When TaNb6 [I4/mmm, no. 139] (+0.8% biaxial strain parallel to (001)) is calculated with MACE-MPA-0 (machine-learned potential), the volume is 18 Å³ per atom.

When YScAl2N4 [R3m, no. 160] is calculated with r2SCAN, the volume is 11 Å³ per atom.

We ran r2SCAN on Hf2Nb3CrN6 [P3m1, no. 156] (remark: doubtful) and found that its volume is 11 Å³ per atom.

We ran rev-vdW-DF2 on Hf2TaS2Se4 [P3m1, no. 156] (+0.8% uniaxial deformation along [0001]) and found that its volume is 23 Å³ per atom.

When Au2InGa2 [P6_3/mmc, no. 194] is calculated with r2SCAN, the volume is 20 Å³ per atom.

We ran GFN1-xTB (tight binding) on Pb3CdTe4 [R-3m, no. 166] (+2.4% biaxial strain parallel to (0001)) and found that its volume is 30 Å³ per atom.

We ran r2SCAN+D3(BJ) on C30H10F6N2O4S2 [P21/c] (at 2 GPa) and found that its volume is 10 Å³ per atom. Experiment gives C30H10F6N2O4S2 (P21/c) at ambient pressure a volume of 11.15 Å³/atom (296 K, diffraction).

We ran rev-vdW-DF2 on NbW3Se8 [Imm2] and found that its volume is 21 Å³ per atom.

We ran PET-OMat-S (machine-learned potential) on Li4Zn5 [I4/mmm] and found that its volume is 15 Å³ per atom.

We ran PBEsol on Fe7Cr6 [R-3m, no. 166] (+1% biaxial strain parallel to (0001)) (remark: doubtful) and found that its volume is 11 Å³ per atom.

We ran PBEsol on CsRbBi3 [Fmmm, no. 69] and found that its volume is 43 Å³ per atom.

When Pb2TaO4 [I4/mmm, no. 139] is calculated with SCAN+rVV10, the volume is 15 Å³ per atom.